CeSb2 (Cmce): theory against experiment

### Band gap
| source | value | notes |
|---|---|---|
| r2SCAN+rVV10 | 0.00 eV | calculated |
| measured | 0 eV | a metal, no gap |